Computed values

We ran r²SCAN on RuPtNi₂ (I4̄m2, #119) and found that its average volume per atom is 12 Å³/atom.
We ran HSE on Y₃RhPd₂Ga₃ (P6̄2m, #189) and found that its average volume per atom is 19 Å³/atom.
We ran mBEEF on RbTlIn2Cl4 (P2/m) and found that its average volume per atom is 35 Å³/atom.
In the lab, CoB (Pnma) shows a volume of 7.86 Å³/atom (diffraction). We ran GGA-PBEsol on CoB (Pnma, #62) and found that its average volume per atom is 8 Å³/atom.
When GeTe2 (I-42d) is calculated with PET-OMAD-S+D3(BJ) (machine-learned potential), the average volume per atom is 28 Å³/atom.
We ran r²SCAN on Ni₃PdGe₄ (Cc, #9) and found that its average volume per atom is 14 Å³/atom.
When RhSn4 (Ccce) is calculated with PET-OMAD-S (machine-learned potential), the average volume per atom is 23 Å³/atom.
When PtZn₄Co₄ (Cm, #8) is calculated with PET-OMat-S (machine-learned potential), the average volume per atom is 13 Å³/atom.
When YZrZn₂ (P4/mmm, #123) is calculated with MACE-MPA-0 (machine-learned potential), the average volume per atom is 20 Å³/atom.
We ran PET-OMat-S (machine-learned potential) on HfTa₄C₅ (I4/mmm, #139) and found that its average volume per atom is 11 Å³/atom.
When KSr₂BiO₅ (Immm, #71) is calculated with GGA-PBEsol, the average volume per atom is 17 Å³/atom.
When Sr₄O₃F₂ (C2/m, #12) is calculated with SevenNet-l3i5+D3(BJ) (machine-learned potential), the average volume per atom is 19 Å³/atom.
When CsRbTe₃ (Cmc2₁, #36) is calculated with GGA-PBEsol, the average volume per atom is 41 Å³/atom.
We ran r²SCAN on Sc2Ru3In (Cmmm) and found that its average volume per atom is 16 Å³/atom.
We ran DFT-LDA on SnPtTe₂S₂ (P1̄, #2) and found that its average volume per atom is 23 Å³/atom.
We ran r²SCAN on CdHgTe₂ (Fdd2, #43) and found that its average volume per atom is 35 Å³/atom.